First-principles data

We ran r2SCAN+U on AcPuO5 in No. 71 and found that its average volume per atom is 17.9 Å^3/atom.
When Mg6Zn2Ga in No. 71 is calculated with r2SCAN, the average volume per atom is 19.8 Å^3/atom.
When BaMnWO6 in No. 149 is calculated with r2SCAN+U, the average volume per atom is 14.5 Å^3/atom.
When RbPbSb in No. 186 is calculated with r2SCAN+rVV10, the average volume per atom is 39.7 Å^3/atom.
We ran r2SCAN+rVV10 on Cs4CaSn3Cl12 in No. 229 and found that its average volume per atom is 33.1 Å^3/atom.
When Sc5Cr2C7 in No. 65 is calculated with r2SCAN, the average volume per atom is 11.7 Å^3/atom.
When Na4Er3InO8 in No. 166 is calculated with r2SCAN, the average volume per atom is 13.1 Å^3/atom.
When La3Mg3PdAu2 in P-62m is calculated with r2SCAN, the average volume per atom is 25.0 Å^3/atom.
When Hf3Zr2Pt3 in P63/mcm is calculated with r2SCAN, the average volume per atom is 19.5 Å^3/atom.
We ran r2SCAN on Dy2Co3Si5 in No. 15 and found that its average volume per atom is 14.6 Å^3/atom. As measured, it has a volume of 14.69 Å³/atom (diffraction).
When ZrVW in No. 74 is calculated with r2SCAN, the average volume per atom is 17.5 Å^3/atom.
When Y3Hf3TaN8 in No. 166 is calculated with r2SCAN, the average volume per atom is 13.3 Å^3/atom.
When MoPd12Au3 in No. 123 is calculated with r2SCAN, the average volume per atom is 15.4 Å^3/atom.
We ran r2SCAN on KAlPH in No. 186 and found that its average volume per atom is 20.3 Å^3/atom.
We ran r2SCAN on SrRhIrP2 in No. 154 and found that its average volume per atom is 18.5 Å^3/atom.
When Rb2HfSi2O7 in No. 11 is calculated with r2SCAN, the average volume per atom is 14.6 Å^3/atom.
When Ba2Pt4ZnSb3 in No. 115 is calculated with r2SCAN, the average volume per atom is 23.4 Å^3/atom.
When ordered LiBa0.5Sr0.5H3 in No. 225 is calculated with r2SCAN, the average volume per atom is 11.9 Å^3/atom.
When SrCuGe3 in No. 107 is calculated with r2SCAN, the average volume per atom is 19.9 Å^3/atom.
We ran r2SCAN+rVV10 on NbF4 in No. 139 and found that its average volume per atom is 13.1 Å^3/atom.
We ran r2SCAN on Lu4Zr3O12 in No. 2 and found that its average volume per atom is 12.7 Å^3/atom.
When Pd3Ag4Au2 in No. 12 is calculated with r2SCAN, the average volume per atom is 16.5 Å^3/atom.
We ran r2SCAN on Co3Ga in No. 194 and found that its average volume per atom is 11.4 Å^3/atom.
We ran r2SCAN on Ba2CdTeO6 in No. 148 and found that its average volume per atom is 14.7 Å^3/atom.
When K3Tl2AgI6 in C2/m is calculated with r2SCAN+rVV10, the average volume per atom is 39.9 Å^3/atom.
We ran r2SCAN+U+rVV10 on Rb2MoBr2F4 in No. 139 and found that its average volume per atom is 25.3 Å^3/atom.
When CaMn2O(PO4)2 in No. 62 is calculated with r2SCAN+U, the average volume per atom is 11.9 Å^3/atom.
We ran r2SCAN on Y2Ru3Al in No. 194 and found that its average volume per atom is 18.0 Å^3/atom.
We ran r2SCAN on Rh2FeGa in No. 123 and found that its average volume per atom is 13.4 Å^3/atom.
We ran r2SCAN on Fe3Rh in No. 123 and found that its average volume per atom is 12.6 Å^3/atom.
We ran r2SCAN+rVV10 on K2AgI3 in No. 62 and found that its average volume per atom is 37.9 Å^3/atom. Measurements on K2AgI3 (Pnma) find a volume of 38.47 Å³/atom (diffraction).
When MnRh14Zn in Amm2 is calculated with r2SCAN, the average volume per atom is 13.7 Å^3/atom.